With r²SCAN+D3(BJ), we obtain for SnSe2 (space group R-3m) (+3% uniaxial strain along [11-20], other dimensions held) a computed band-gap energy of 0.43 eV. When unstrained SnSe2 (1T layered hexagonal (trigonal), P-3m1) is measured, the band gap is 1.0 eV (optical absorption).
Calculations on β-Li3N (space group P63/mmc) (+4.5% shear strain between [11-20] and [1-100]) with RS-DDH yield a computed band-gap energy of 2.54 eV. When unstrained Li3N (P6/mmm) is measured, the band gap is 2.2 eV (300 K).
Calculations on AuPbTeF (space group P4/nmm) with RS-DDH yield a computed band-gap energy of 0.69 eV.
Calculations on C6H4Br2O2S (space group Pc) (under biaxial strain of -2% in the (001) plane) with DD-r²SCANH yield a computed band-gap energy of 5.47 eV.
Calculations on AlIn3Br12 (space group C2) (+1.6% biaxial strain in the (100) plane) with r²SCAN+D3(BJ) yield a computed band-gap energy of 3.05 eV.
Calculations on Ta2TiWCo8 (space group P-4m2) (4 GPa) with PBEsol yield a computed band-gap energy of 0.00 eV.
With HSE06+D3(BJ), we obtain for C12H8AgN5Te3 (space group C2) a computed band-gap energy of 1.07 eV.
Calculations on Sn4S4SeTe3 (space group P3m1) (ε_biax = +2% in the (0001) plane, all other strains zero) with HSE06+D3(BJ) yield a computed band-gap energy of 0.00 eV.